DFT results

* CuPt-ordered InGaSb2 (R3m): GGA-PBEsol average volume per atom 31.6 A^3/atom
* NaNbO3 (sodium niobium oxide) (Pna21), +1.5% biaxial strain in the (001) plane: PET-OMat-S+D3(BJ) (machine-learned potential) average volume per atom 12.2 A^3/atom; vs expt.: unstrained NaNbO3 (Pbcm): volume = 11.88 Å³/atom (diffraction)
* CdZnSSe (P3m1), +1.2% uniaxial strain along [0001]: LDA directional harmonic mean hole mass ⟨1/mh*⟩⁻¹ 0.197 m0, strain energy 0.940 meV per atom, uniaxial stress (tension positive) 1.150 GPa
* bromargyrite (AgBr): PBE+D3(BJ)+SOC average volume per atom 23.5 A^3/atom; vs expt.: volume = 24.04 Å³/atom (diffraction)
* Cd2ZnS2Se (I-4m2), -1% biaxial strain in the (001) plane: PBE0@PBE computed Eg (direct) 2.705 eV
* Sr3VCrO6 (strontium vanadium chromium oxide) (C2/c): PBE+U magnetic moment 0.09 μB per atom
* LiCuZrS3 (lithium copper zirconium sulfide) (Cmcm), +0.75% biaxial strain in the (001) plane: GGA-PBE strain energy 0.573 meV per atom, average in-plane stress (tensile positive) 0.804 GPa
* Ti2NbVN4 (titanium niobium vanadium nitride) (C2/m), +1.6% biaxial strain in the (100) plane: GGA-PBE density of states within about 0.2 eV of the Fermi energy 0.478 states/eV per atom